δ′-LiAl3 (space group Pm-3m) (+0.75% uniaxial strain along [111]) was studied in DFT-LDA, where its electronic DOS in a window of about ±0.2 eV centered on the Fermi energy equals 0.309 states/eV per atom, its average Fermi velocity equals 12.02 10⁵ m/s, its strain energy E_s equals 0.248 meV per atom and its uniaxial stress (+ tensile, − compressive) equals 0.746 GPa.
Within r2SCAN meta-GGA, Zn₂SiO₄ phase II (+0.75% biaxial strain in the (001) plane) is found to have an electron effective mass m* of 0.35 m₀.
Pb₂SbNbO₆ (space group Pmm2) was studied in rVV10, where its crystal density equals 7.173 g/cm^3, its average nearest-neighbour interatomic distance equals 2.075 Å, its lattice parameter a equals 4.004 Å, its cell parameter along the b axis equals 8.085 Å, its c lattice constant equals 5.186 Å and its mean distance between the antimony site and the 5 closest atoms equals 2.238 Å.
Within DFT (PBE), BaFe₂S₃ (space group Cmcm) (+0.75% uniaxial strain along [100]) (remark: doubtful) is found to have a lattice parameter a of 8.820 Å, a cell parameter along the b axis of 10.68 Å, a c lattice constant of 5.174 Å, a crystal density of 4.704 g/cm^3, an average nearest-neighbour interatomic distance of 2.354 Å and a min. Fe–1NN distance of 2.170 Å. Experiment gives BaFe2S3 (orthorhombic two-leg ladder structure, Cmcm) a = 8.778, b = 11.233, c = 5.288 Å (single crystal, 300 K, single-crystal X-ray diffraction, on the paper's own axes).